orthorhombic Ti₂VWSi₈ [C222], -1% biaxial strain in the (001) plane by CHGNet 0.3.0 (machine-learned potential) → V/N 13 Å³ per atom
hexagonal titanium disulfide (TiS₂) [P6₃/mmc], at 4 GPa by MACE-MPA-0 (machine-learned potential) → V/N 19 Å³ per atom [experiment: TiS2 (C2/m) at ambient pressure: volume 39.12 Å³/atom (diffraction)]
SiO2 [Cc], -3.6% uniaxial strain along [010] by PET-OMat-S (machine-learned potential) → V/N 15 Å³ per atom [experiment: unstrained SiO2 (Cc): volume 14.74 Å³/atom (diffraction)]
wurtzite GaN [P63mc] by r²SCAN+D3(BJ) → V/N 12 Å³ per atom [experiment: volume 11.52 Å³/atom (diffraction)]
NbWMo2Se8 [Imm2], -1.5% biaxial strain in the (010) plane by PBE+D3(BJ) → V/N 20 Å³ per atom
rhombohedral LaIr₃ [R3̄m], +1.6% biaxial strain in the (0001) plane by PBEsol → V/N 18 Å³ per atom
orthorhombic Ti₄CN₃ [Cmmm], +0.5% biaxial strain in the (100) plane by AM05 → V/N 10 Å³ per atom
SnGeO4 [Cmmm], +1.5% biaxial strain in the (001) plane by MACE-MPA-0 (machine-learned potential) → V/N 11 Å³ per atom
tetragonal ordered ZnSe₀.₅Te₀.₅ [P4̄m2] by PET-OMAD-S (machine-learned potential) → V/N 25 Å³ per atom
FeB-type titanium monosilicide [Pnma], -1% uniaxial strain along [001] by r2SCAN → V/N 15 Å³ per atom
tetragonal Ca₂CdSnCl₈ [P4mm], at 1.5 GPa by PBE+D3(BJ) → V/N 26 Å³ per atom
VTaCN [P3m1] by SevenNet-0 (machine-learned potential) → V/N 10 Å³ per atom
trigonal InGa₂SbBi₂ [P3m1], +1.5% biaxial strain in the (0001) plane by r2SCAN → V/N 34 Å³ per atom
monoclinic GeSi₂O₆ [C2] by PET-MAD-S 1.6 (machine-learned potential) → V/N 13 Å³ per atom
orthorhombic NaCuVO₄ [Cmcm] by PET-OMat-S (machine-learned potential) → V/N 13 Å³ per atom
FeCo2PtNi4 [P-4m2] by EAM (force field) → V/N 11 Å³ per atom
Ga3AlO6 [Cm], at 8 GPa by PBE → V/N 10 Å³ per atom
orthorhombic ordered Zr₀.₅Hf₀.₅O₂ [Pmc2₁] by SevenNet-0 (machine-learned potential) → V/N 22 Å³ per atom
monoclinic SnHfSiO₆ [P2], at 3 GPa by PBEsol → V/N 19 Å³ per atom
cubic Cs₃YBr₆ [Fm3̄m], at 3 GPa by r2SCAN → V/N 40 Å³ per atom
KScTi2O6 [Amm2] by MACE-MPA-0 (machine-learned potential) → V/N 12 Å³ per atom
AlBNAs [R3m] by PBEsol → V/N 13 Å³ per atom
orthorhombic ScVSi₂ [Pmn2₁] by LDA → V/N 15 Å³ per atom
MoC2 [P6222] by PET-OMAD-S (machine-learned potential) → V/N 9 Å³ per atom
PdZnAl4 [I422], +1.2% biaxial strain in the (100) plane by PET-OMat-S (machine-learned potential) → V/N 16 Å³ per atom
monoclinic ordered Hf₀.₂₅Ti₀.₇₅Si [Pm], Pm order with 40% unlike pairs by PBE → V/N 16 Å³ per atom
TiSnS3Se [P3m1], +2.4% biaxial strain in the (0001) plane by LDA → V/N 21 Å³ per atom
tetragonal Cu₂NiPbS₄ [I4̄], +0.8% uniaxial strain along [001] by SevenNet-0 (machine-learned potential) → V/N 20 Å³ per atom
tetragonal LaMn₂Ge₂ [I4/mmm], -1.5% biaxial strain in the (001) plane by MACE-MPA-0 (machine-learned potential) → V/N 18 Å³ per atom
2H-WSe2 [P63/mmc], -2.25% biaxial strain in the (0001) plane by GFN1-xTB (tight binding) → V/N 18 Å³ per atom [experiment: unstrained WSe2 (P63/mmc): volume 20.26 Å³/atom (diffraction)]
trigonal ordered Sn₀.₂₅Ge₀.₇₅ [P3m1], +0.5% biaxial strain in the (11-20) plane by GFN1-xTB (tight binding) → V/N 26 Å³ per atom
ScGaAl2N4 [P3m1], -0.75% biaxial strain in the (0001) plane by PET-MAD-S 1.6 (machine-learned potential) → V/N 12 Å³ per atom